{"compound": "NaZnCo2O4", "space_group": "Imma", "method": "DFT (r2SCAN)", "density [g/cc]": 5.97, "atomization energy per atom [eV atom⁻¹]": 4.34}
{"compound": "silver aluminum sulfide", "space_group": "P-4m2, no. 115", "method": "r2SCAN+rVV10", "conduction-band density of states effective mass [m_0]": 0.25, "effective electron mass m_n* in the direction of lowest mass [m_0]": 0.24, "largest principal value of the conduction-band effective mass tensor [m_0]": 0.30, "energy of the next band above the CBM at the same k-point, relative to the CBM [eV]": 1.26, "m*_DOS,h [m_0]": 3.25, "m_h* along the lightest direction [m_0]": 1.22}
{"compound": "karrooite (MgTi2O5)", "space_group": "Cmcm", "method": "DFT (r2SCAN)", "ion-clamped dielectric constant (r²SCAN)": 4.70}
{"compound": "platinum(II) bromide", "space_group": "Pnnm, no. 58", "method": "r2SCAN+D4", "conduction-band effective mass [m_0]": 0.68}
{"compound": "BaSiH6", "space_group": "R-3m, no. 166", "method": "r2SCAN+rVV10", "density [g/cc]": 3.24, "energy relative to competing phases [meV/atom]": 21, "atomization energy per atom [eV atom⁻¹]": 2.95}
{"compound": "mercury indium selenide (Hg3In2Se6)", "space_group": "Cm, no. 8", "method": "optB86b-vdW", "density [g/cc]": 6.73, "energy relative to competing phases [meV/atom]": 20}
{"compound": "lead bismuth oxyiodide", "space_group": "Cmcm, no. 63", "method": "hybrid DFT (HSE06)", "calculated E_g^dir [eV]": 3.39, "density [g/cc]": 8.36, "energy relative to competing phases [meV/atom]": -44}
{"compound": "yttrium cobalt oxide (YCo3O6)", "space_group": "C2/m, no. 12", "system": "temperature: 300", "method": "DFT (r2SCAN)", "r2SCAN Boltzmann-transport lattice thermal conductivity κ_l along the best-conducting direction at 300 K [W m-1 K-1]": 44.50, "directionally averaged lattice thermal conductivity κ_l at 300 K for a monoisotopic composition (Peierls–Boltzmann equation, r2SCAN) [W m-1 K-1]": 31.36, "Γ_4ph/Γ_total of heat-carrying phonons at 300 K (r2SCAN, BTE) [%]": 4, "phonon mean free path at 50% cumulative lattice thermal conductivity at 300 K (BTE, r2SCAN) [nm]": 36.1}
{"compound": "Hg3Ta2(SO4)F10", "space_group": "Fdd2, no. 43", "method": "r2SCAN+rVV10", "density [g/cc]": 6.67, "energy relative to competing phases [meV/atom]": -9, "atomization energy per atom [eV atom⁻¹]": 4.61}
{"compound": "KCo4(PO4)3", "space_group": "Pnnm, no. 58", "method": "r2SCAN+U", "remark": "the magnetic order is undecided", "net spin moment [μB/atom]": 0.30}
{"compound": "VO(OH)2", "space_group": "Amm2", "method": "r2SCAN+rVV10", "heat of formation [eV atom⁻¹]": -1.87}
{"compound": "niobium antimonide (Nb5Sb4)", "space_group": "I4/m, no. 87", "method": "DFT (r2SCAN)", "current spin polarization P (majority minus minority) [%]": 0.0, "minimum plasma frequency over all directions [eV]": 2.53, "maximum directional plasma frequency ω_p,max [eV]": 2.98, "resistivity × mean free path (ρλ) [10⁻¹⁶ Ω m²]": 25.6, "resistivity–mean free path product along the most favorable axis [10⁻¹⁶ Ω m²]": 20.2, "resistivity–mean free path product along the least favorable axis [10⁻¹⁶ Ω m²]": 29.5}
{"compound": "gallium aluminum tin antimonide (GaAlSnSb2)", "space_group": "Pnma, no. 62", "method": "HSE06+D3", "V/N [Å3/atom]": 29.0}
{"compound": "SrGaSiH", "space_group": "P3m1, no. 156", "method": "DFT (r2SCAN)", "density [g/cc]": 4.14, "energy relative to competing phases [meV/atom]": -20}
{"compound": "chlorine monofluoride", "space_group": "P21/c, no. 14", "method": "r2SCAN+rVV10 with independent particles and HSE06's gap, at long wavelengths", "static birefringence Δn (IPA)": 0.574, "n(0) (IPA)": 1.84}
{"compound": "barium mercury oxide (BaHgO2)", "space_group": "R-3m, no. 166", "method": "hybrid DFT (HSE06)", "V/N [Å3/atom]": 23.9, "measured": "BaHgO2 (P6322): volume = 20.59 Å³/atom (diffraction)"}
{"compound": "ε-NiIn", "space_group": "P6/mmm", "method": "DFT (r2SCAN)", "net spin moment [μB/atom]": 0.00}
{"compound": "AlCr3N4", "space_group": "Pm-3m", "method": "DFT (r2SCAN)", "largest principal effective mass of holes [m_0]": 0.96, "energy separation to the next band at the valence band maximum [eV]": 0.44, "smallest vertical gap to the next band up among states near the conduction band edge [eV]": 0.00, "minimum splitting between the top two valence bands near the VBM [eV]": 0.30}
{"compound": "Bi2MgTiO6", "space_group": "R3", "method": "hybrid DFT (HSE06)", "calculated E_g^dir [eV]": 4.26, "density [g/cc]": 7.70, "energy relative to competing phases [meV/atom]": 25}
{"compound": "CsSnI2Cl", "space_group": "Pnma, no. 62", "method": "G0W0 with spin-orbit coupling", "calculated band-gap energy [eV]": 3.76}
{"compound": "Li11Si6As5Te22", "space_group": "P1, no. 1", "method": "hybrid DFT (HSE06)", "calculated E_g^dir [eV]": 1.73}
{"compound": "NaIrSeS", "space_group": "P3m1, no. 156", "method": "DFT (r2SCAN)", "net spin moment [μB/atom]": 0.00}
{"compound": "Na11Si6As5Te22", "space_group": "C2, no. 5", "method": "r2SCAN+rVV10", "calculated band-gap energy [eV]": 1.43}
{"compound": "BaInSbO", "space_group": "Pmn21", "method": "r2SCAN, averaged at 300 K", "direction-averaged hole mass [m_0]": 0.33}
{"compound": "Ba3Ti3O6(BO3)2", "space_group": "P-62m, no. 189", "method": "hybrid DFT (HSE06)", "calculated E_g^dir [eV]": 4.15}
{"compound": "LiAuSb", "space_group": "F-43m", "system": "wavelength: 633, thickness: 10", "method": "PBEsol, for the best-conducting or the mean polarisation", "energy of the lowest-lying plasmon mode for the most conducting or the mean polarization [eV]": 2.35}
{"compound": "Ca-Cu-Zn compound CaCu3Zn2", "space_group": "P6/mmm, no. 191", "method": "DFT (r2SCAN)", "density [g/cc]": 6.41, "energy relative to competing phases [meV/atom]": 0, "atomization energy per atom [eV atom⁻¹]": 2.98, "electronic DOS g(E_F) [per eV per atom]": 0.35}
{"compound": "Ca-Pd-Tl compound Ca3Pd4Tl4", "space_group": "I-43m, no. 217", "method": "DFT (r2SCAN)", "heat of formation [eV atom⁻¹]": -0.42}
{"compound": "cesium copper zirconium sulfide (CsCuZrS3)", "space_group": "Cmcm, no. 63", "method": "DFT (r2SCAN)", "static dielectric constant κ": 39.3}
{"compound": "Y-Rh-Ga compound YRhGa2", "space_group": "Cmcm, no. 63", "method": "r2SCAN+rVV10", "V/N [Å3/atom]": 17.9}
{"compound": "ZnGa2TiN4", "space_group": "P3m1", "method": "DFT (r2SCAN)", "density [g/cc]": 5.83, "energy relative to competing phases [meV/atom]": 44, "atomization energy per atom [eV atom⁻¹]": 4.69}
{"compound": "Li-Ag-Au compound LiAgAu2", "space_group": "P4/mmm, no. 123", "method": "r2SCAN, for the best-conducting or the mean polarisation", "energy of the lowest-lying plasmon mode for the most conducting or the mean polarization [eV]": 7.63}